Computed values

Na2PbSnCl6 (space group R3, no. 146) (ε_[0001] = -3%, uniaxial) was studied in HSE06, where its calculated minimum direct band gap equals 4.475 eV.
Within AM05, Rb2TlPO4 (space group I-42m) is found to have a calculated minimum direct band gap of 3.173 eV.
RbAgPbF6 (space group P312) (on the lattice of CsAgPbF6) was studied in DD-r2SCANH+SOC, where its calculated minimum direct band gap equals 6.554 eV.
Within CAM-B3LYP, InGa3NP2As (space group Pmm2, no. 25) (+3% isotropic strain within the (001) plane) is found to have a calculated minimum direct band gap of 3.216 eV.
6H-SiC (space group P6_3mc, no. 186) was studied in LDA, where its calculated minimum direct band gap equals 3.078 eV. Experiment gives SiC (3C, F-43m) a smallest direct gap of 6.0 eV (298 K).
Ga7PSb6 (space group I-4m2, no. 119) was studied in HSE06, where its calculated minimum direct band gap equals 0.723 eV.
Within HSE06, baddeleyite-type NbNO (under biaxial strain of +1.5% in the (010) plane, other dimensions fixed) is found to have a calculated minimum direct band gap of 3.077 eV, an E_strained − E_unstrained of 8.554 meV/atom and a ⟨σ_∥⟩ (tension positive) of 8.300 GPa. Experiment gives NbNO (P21/c) an optical gap of 2.1 eV (at an unstated temperature, on a film).
Within HSE06, LuZnPO (space group R-3m, no. 166) is found to have a calculated minimum direct band gap of 1.822 eV.
Within HSE06, CsCaP (space group P4/nmm, no. 129) (at 2 gigapascals) is found to have a calculated minimum direct band gap of 2.553 eV.
InAlP2 (space group I-42d) (-3% biaxial strain in the (001) plane) was studied in HISS+SOC, where its calculated minimum direct band gap equals 2.716 eV, its E_strained − E_unstrained equals 17.03 meV/atom and its ⟨σ_∥⟩ (tension positive) equals -4.156 GPa. When In0.5Al0.5P (zincblende random alloy, F-43m) is measured, the smallest direct gap is 2.6 eV (film, low-temperature optical absorption).
Within HSE06, RbKSeS (space group P3m1) (on the lattice of CsKSeS) is found to have a calculated minimum direct band gap of 2.219 eV.
Na3TaS2Se2 (space group Fmm2, no. 42) was studied in MN12-SX, where its calculated minimum direct band gap equals 2.720 eV.
Within DD-RSH-CAM, In2SSe2 (space group C2/m, no. 12) is found to have a calculated minimum direct band gap of 1.500 eV.
α-Ge3N4 (+1.2% isotropic strain within the (11-20) plane) was studied in HSEsol, where its calculated minimum direct band gap equals 3.705 eV.
Within CAM-B3LYP, SnTiO3 (space group P21/m) is found to have a calculated minimum direct band gap of 6.286 eV.
cubic Ca2Sn (space group Fm-3m) was studied in HSE06, where its calculated minimum direct band gap equals 1.235 eV. Measurements on Ca2Sn (Pnma) find a band gap of 0.9 eV (298 K, from conductivity slope or optical absorption edge, not stated which).
Within HSE06, BaSe2 (space group C2/c, no. 15) is found to have a calculated minimum direct band gap of 1.752 eV.
Within TASK, Hg2AsI2 (space group P-1) is found to have a calculated minimum direct band gap of 2.551 eV.
K2NaBi (space group P63/mmc) (-1% biaxial strain in the (0001) plane) was studied in HSE06, where its calculated minimum direct band gap equals 0.390 eV, its E_strained − E_unstrained equals 0.897 meV/atom and its ⟨σ_∥⟩ (tension positive) equals -0.368 GPa.
Within LAK, double perovskite Ba2InSbO6 is found to have a calculated minimum direct band gap of 1.767 eV.
Within DSH, Cu2CdSiS2Se2 (space group Fmm2, no. 42) (at 2 gigapascals) is found to have a calculated minimum direct band gap of 2.456 eV.
Within r²SCAN, ZnCdSn2P3Sb (space group P1, no. 1) (cell parameters taken from MgZnSn2P3Sb) is found to have a calculated minimum direct band gap of 0.569 eV.
dolomite-type BaB2SnO6 (-1% isotropic strain within the (0001) plane) was studied in HISS+SOC, where its calculated minimum direct band gap equals 7.139 eV.
Within LDA, CaGa2SiN4 (space group I-42m, no. 121) is found to have a calculated minimum direct band gap of 2.214 eV.
Within LDA, KGaO2 (space group Pna2_1, no. 33) (cell parameters taken from KAlO2) is found to have a calculated minimum direct band gap of 3.367 eV.
Within r2SCAN+D3(BJ), RbK2Bi (space group Fm-3m, no. 225) is found to have a calculated minimum direct band gap of 0.947 eV.
Ca3GeO (space group Imma, no. 74) (+0.75% isotropic strain within the (001) plane) was studied in HSE06, where its calculated minimum direct band gap equals 0.604 eV, its E_strained − E_unstrained equals 1.061 meV/atom and its ⟨σ_∥⟩ (tension positive) equals 1.058 GPa. Experiment gives Ca3GeO (Imma) an optical gap of 0.8 eV (from a Tauc plot for a direct gap, at room temperature, by diffuse reflectance, on a pressed powder).
Within r²SCAN, HgZn7Se8 (space group P3m1, no. 156) is found to have a calculated minimum direct band gap of 0.847 eV.
Within GGA-PBEsol, Cs2CN2 (space group C2/m) is found to have a calculated minimum direct band gap of 2.972 eV.
Within HSE06, Pb2Hg2Se3Te (space group R3m) is found to have a calculated minimum direct band gap of 1.107 eV.
Within r²SCAN, hexagonal Mg3BN3 (-1% isotropic strain within the (0001) plane) is found to have a calculated minimum direct band gap of 1.940 eV.
Within M06-SX, Ga3PSb2 (space group I-4m2, no. 119) (at 1.5 gigapascals) is found to have a calculated minimum direct band gap of 1.020 eV.